PET-OMat-S (machine-learned potential) gives Nb5Pd [Cmmm] (+1% biaxial strain in the (010) plane) a lowest optical phonon at the zone centre (negative if imaginary) of 111.1 cm⁻¹. DFT (r2SCAN) gives RbLi2BiBr3Cl3 [P1] (-1% biaxial strain in the (100) plane) a lattice constant a of 6.825 Å, a lattice constant b of 6.740 Å, a lattice constant c of 8.842 Å, a density of 3.404 g/cm³, a mean distance to the nearest neighbour of 2.677 Å and a shortest distance from Rb to its first shell of neighbours of 3.230 Å. PET-OMAD-S (machine-learned potential) predicts that tetragonal Ba4SbBiO [I4mm, no. 107] has a lowest optical phonon at the zone centre (negative if imaginary) of 42.90 cm⁻¹, a mean lattice thermal conductivity at 300 K of 0.949 W/(m K), a lattice thermal conductivity across the c axis at 300 K of 1.071 W/(m K), a lattice thermal conductivity along the c axis at 300 K of 0.705 W/(m K) and a mean lattice thermal conductivity at 300 K with a single isotope of each element of 0.950 W/(m K). rigid-ion Morse (force field) gives anatase (TiO2) (+2% (100) biaxial strain) an energy relative to the unstrained cell of 7.624 meV/atom and a mean in-plane stress, positive in tension of 5.034 GPa. hybrid DFT (HSE06) predicts that tetragonal Hf2Ge [I4/mcm, no. 140] (+1.5% [001]/[110] shear strain) has a calculated band gap of 0.00 eV. As measured, unstrained Hf2Ge (I4/mcm) has a band gap of 0 eV (metallic, no gap). HISS+SOC gives gamma′-Pt3Al a calculated band gap of 0.00 eV. DFT (r2SCAN) gives K2PbF2Cl2 [I4/mmm] a lowest optical phonon at the zone centre (negative if imaginary) of -93.23 cm⁻¹. SOGGA predicts that monoclinic Na2Pd3 [C2/m, no. 12] has a volume of 19.8 Å³ per atom. rev-vdW-DF2 predicts that cubic LiZnGe [F-43m, no. 216] (remark: without LO-TO splitting) has a top optical phonon of 410 cm⁻¹. DFT (r2SCAN) predicts that cubic In4AsP3 [Pm-3m, no. 221] (+1% uniaxial strain parallel to [110]) (remark: without LO-TO splitting) has a top optical phonon of 247 cm⁻¹. r2SCAN+rVV10 predicts that orthorhombic W2GeP [Cmm2, no. 35] has a density of states within about 0.4 eV of the Fermi level of 0.329 states/eV per atom. DFT (r2SCAN) predicts that orthorhombic Mg7CdO8 [Cmmm, no. 65] has a calculated smallest direct gap of 4.230 eV.